orthorhombic In2RhEu (space group Cmcm, No. 63) was studied in DFT (r2SCAN), where its modulus of elasticity in shear equals 25 GPa and its Young's modulus of elasticity equals 68 GPa. Within DFT (r2SCAN), trigonal FeLiS2 (space group P3m1, No. 156) is found to have a ρ of 2.65 g/cm³ and an energy of cohesion of 3.86 eV/atom. Within DFT (r2SCAN), tetragonal RuMg2Gd2 (space group I4/mmm, No. 139) (remark: the magnetic order is undecided) is found to have a maximum local moment m_max of 7.14 Bohr magnetons, a magnetization of 1.39 T, an absolute value of the spin polarization at EF of 1 % and an E(lowest non-FM order) − E(FM) of 0.0 meV per magnetic atom. Within r2SCAN+U, rhombohedral Cr4K3F12 (space group R-3, No. 148) is found to have a maximum local moment m_max of 3.10 Bohr magnetons, a magnetization of 0.64 T and an E(lowest non-FM order) − E(FM) of 12.6 meV per magnetic atom. Within hybrid DFT (HSE06), Sr2LuTaO6 (space group C2/m) is found to have a heat of formation of -3.28 eV/atom. hexagonal Ir3YB2 (space group P6/mmm, No. 191) was studied in DFT (r2SCAN), where its V/N equals 13.4 Å³/atom. In experiments on Ir3YB2 (C2/m), the volume is 13.18 Å³/atom (diffraction). Within DFT (r2SCAN), Ni3BiSbS2 (space group R-3m) is found to have a V/N of 17.6 Å³/atom. rhombohedral PtNiF6 (space group R-3, No. 148) was studied in DFT (r2SCAN), where its heat of formation equals -1.83 eV/atom. cubic IrNaRb2Br6 (space group Fm-3m, No. 225) (ISPIN = 1) was studied in DFT (r2SCAN), where its bulk modulus K equals 22 GPa. Within DFT (r2SCAN), matlockite-type BaHCl is found to have a V/N of 23.4 Å³/atom. In the lab, BaHCl (P4/nmm) shows a volume of 23.29 Å³/atom (diffraction). monoclinic TiHf2ScTe2 (space group C2/m, No. 12) was studied in r2SCAN+rVV10, where its V/N equals 23.6 Å³/atom. Within r2SCAN+U, monoclinic Ti2K2O5 (space group C2/c, No. 15) is found to have a magnetization M of 0.00 μB per atom. Within r2SCAN+rVV10, orthorhombic VNaCl3 (space group Pnma, No. 62) is found to have a maximum local moment m_max of 2.46 Bohr magnetons, a magnetization of 0.00 T and an E(lowest non-FM order) − E(FM) of -1.8 meV per magnetic atom. tetragonal PtNa2H3 (space group P4/mmm, No. 123) was studied in hybrid DFT (HSE06), where its V/N equals 15.4 Å³/atom. Within DFT (r2SCAN), monoclinic V2CoSe4 (space group C2/m, No. 12) (remark: the magnetic order is undecided) is found to have a magnetization M of 0.00 μB per atom. Within DFT (r2SCAN), TlIF4 (space group I4/mcm) is found to have a ρ of 5.42 g/cm³ and an energy of cohesion of 2.78 eV/atom. Within DFT (r2SCAN), orthorhombic VCuK2S4 (space group Fddd, No. 70) is found to have an ε∞ (r2SCAN) of 4.86. monoclinic HfLu2O5 (space group C2/c, No. 15) was studied in DFT (r2SCAN), where its ρ equals 9.32 g/cm³ and its energy of cohesion equals 7.45 eV/atom. Within G0W0 with the Bethe-Salpeter equation (from r2SCAN), orthorhombic MgSr2P2 (space group Cmc2_1, No. 36) (remark: estimated for the indirect exciton, with the direct one at 2.36 eV) is found to have a computed optical bandgap at the G0W0/BSE level of 2.19 eV. triclinic TcPtCl6 (space group P-1, No. 2) was studied in r2SCAN+rVV10, where its magnetization M equals 0.00 μB per atom. monoclinic VCl4 (space group P2_1/c, No. 14) was studied in r2SCAN+U, where its ρ equals 2.06 g/cm³ and its E_compound − E_competing phases equals -29 meV per atom. hexagonal AlZr (space group P-6m2, No. 187) was studied in DFT (r2SCAN), where its magnetization M equals 0.00 μB per atom. chalcopyrite FeAgSe2 (space group I-42d, No. 122) was studied in DFT (r2SCAN), where its heat of formation equals -0.32 eV/atom. orthorhombic TiF4 (space group Pmmn, No. 59) was studied in r2SCAN+rVV10, where its magnetization M equals 0.00 μB per atom. Within DFT (r2SCAN), monoclinic MgBeS2O8 (space group C2, No. 5) is found to have a V/N of 13.5 Å³/atom. CsGaSe3 (space group P21/c) was studied in DFT (r2SCAN), where its ρ equals 4.34 g/cm³, its E_compound − E_competing phases equals -3 meV per atom and its energy of cohesion equals 3.17 eV/atom. Within hybrid DFT (HSE06), rhombohedral Cu3Rb3P2 (space group R-3m, No. 166) is found to have a computed electronic band gap of 2.10 eV. Within r2SCAN+U+rVV10, triclinic Mn2YNa3O6 (space group P-1, No. 2) is found to have a computed direct band gap of 2.46 eV. Within r2SCAN+rVV10, Rb2K4SbP (space group R-3m) is found to have a ρ of 2.89 g/cm³, an E_compound − E_competing phases of 8 meV per atom and an energy of cohesion of 1.91 eV/atom. tetragonal MnCd3Se4 (space group I-42m, No. 121) was studied in DFT (r2SCAN), where its maximum local moment m_max equals 4.31 Bohr magnetons, its magnetization equals 0.00 T and its E(lowest non-FM order) − E(FM) equals -4 meV per magnetic atom. Within r2SCAN+rVV10, rhombohedral ordered AgI0.5Cl0.5 (space group R-3m, No. 166) is found to have a V/N of 24.3 Å³/atom. Within DFT (r2SCAN), Li3NiGa2 (space group Imm2) is found to have a ρ of 4.61 g/cm³, an E_compound − E_competing phases of 28 meV per atom, an energy of cohesion of 2.82 eV/atom and a total DOS at the Fermi energy of 0.34 per eV per atom.